Simulation summary

We ran BLYP on a (0 0 1)-oriented CaCu4P2 surface in No. 136 (3.7 Å thick) and found that its electron affinity is 3.1 eV.

We ran PET-OMat-S (machine-learned potential) on ZrTi2Pt4Si4 in No. 44 and found that its volume is 16 Å³/atom.

When SrHg2InSb in No. 12 is calculated with PBEsol, the energy of formation is -0.4 eV/atom.

We ran r2SCAN+D3(BJ)-ATM on a (10-10)-oriented Ca3Pd2In3Ge surface in No. 189 (6.6 Å thick) and found that its work function is 3.0 eV.

We ran PET-OMat-S (machine-learned potential) on InGa4P3NSb in No. 8 and found that its longitudinal speed of sound in a polycrystal is 5.106 km/s, its transverse speed of sound in a polycrystal is 2.913 km/s and its elastic Debye temperature is 348.0 K.

When a (1 0 0)-oriented BaMgAgGe2 surface in No. 119 (9.0 Å thick) is calculated with HSE06, the calculated band gap is 0.0 eV.

When Ba3SiS3O2 in Cmm2 is calculated with SevenNet-0+D3(BJ) (machine-learned potential) (remark: doubtful: the cell and its end members may not have kept one structure), the energy of mixing from Ba3SiO5 and Ba3SiS5 in the P-43m structure is -29.77 meV/atom.

Experimentally, undoped AgNCO (Cmcm) has an optical gap of 4.0 eV (optical). When zinc on the silver site (Zn_Ag) in AgNCO in No. 63 (8.33% Zn-doped) is calculated with LDA, the calculated widest gap near the Fermi level is 1.350 eV and the calculated gap between filled and empty levels is 0.000 eV.